DFT results

Ag4CuCl5 in R3m, no. 160, +0.8% biaxial strain in the (0001) plane / HSE06 hybrid DFT / V/N 26.0 Å3/atom
Cs3PO2S2 in Imm2, no. 44 / DFT (PBEsol) / V/N 29.5 Å3/atom
TiZrSe2Te2 in C2/m / r2SCAN+D3(BJ) / V/N 26.5 Å3/atom
FeRhAu in P4/nmm, no. 129 / DFT (PBEsol) / V/N 14.1 Å3/atom
S in P21/c, no. 14, +1% biaxial strain in the (010) plane / r2SCAN+D3(BJ) / V/N 24.5 Å3/atom [lab value: unstrained S (P21/c): volume 24.30 Å³/atom (diffraction)]
ZrAu3 in Pmmn / HSE06 hybrid DFT / V/N 18.2 Å3/atom
BaZrTi2O7 in C2, no. 5 / r2SCAN meta-GGA / V/N 15.3 Å3/atom
UWN4 in P4/mmm, no. 123, +1.5% biaxial strain in the (001) plane / SevenNet-l3i5 (machine-learned potential) / V/N 11.2 Å3/atom
LaTi7O12 in Im-3, no. 204 / DFT (PBEsol) / V/N 10.7 Å3/atom
NbRu2Al in P4/mmm / AM05 / V/N 14.3 Å3/atom [lab value: NbRu2Al (Fm-3m): volume 14.43 Å³/atom (diffraction)]
LaF3 in P63/mmc / DFT (PBEsol) / V/N 13.5 Å3/atom [lab value: volume 13.70 Å³/atom (diffraction)]
stannite Cu2HgGeS4, -1% uniaxial strain along [100] / r2SCAN meta-GGA / V/N 19.9 Å3/atom [lab value: unstrained Cu2HgGeS4 (I-42m): volume 19.84 Å³/atom (diffraction)]
orthorhombic AgAlO2, -1% biaxial strain in the (001) plane / DFT (PBEsol) / V/N 12.4 Å3/atom [lab value: unstrained AgAlO2 (Pna21): volume 12.73 Å³/atom (diffraction)]
CaIr2Pb7 in I4/mmm / DFT (PBEsol) / V/N 25.6 Å3/atom
VRh8 in I4/mmm / r2SCAN+D3(BJ) / V/N 13.4 Å3/atom
Ca5MgIr2O12 in P1, no. 1 / r2SCAN meta-GGA / V/N 13.4 Å3/atom
Hf2VS2Se4 in P-3m1, no. 164, -0.8% uniaxial strain along [0001] / rVV10 / V/N 23.1 Å3/atom
antiperovskite Ca3SnO in Pm-3m, no. 221, at 1 GPa / HSE06 hybrid DFT / V/N 22.2 Å3/atom [lab value: Ca3SnO (Pm-3m) at ambient pressure: volume 22.59 Å³/atom (diffraction)]
In2Ga3As2Bi3 in Imm2, no. 44 / SevenNet-0 (machine-learned potential) / V/N 31.7 Å3/atom
Rb5RhSO2 in P4/mmm / SevenNet-l3i5+D3(BJ) (machine-learned potential) / V/N 31.3 Å3/atom
In7NAs3Bi3 in R3m, no. 160 / MACE-MPA-0 (machine-learned potential) / V/N 31.3 Å3/atom
Ni6AgCu in C2/m / EAM (force field) / V/N 12.0 Å3/atom
C8H8BrNSe2 in P21, no. 4 / r2SCAN+D3(BJ) / V/N 12.7 Å3/atom
Zr2Mn3Al in R-3m, no. 166, at 5 GPa / DFT (PBEsol) / V/N 14.1 Å3/atom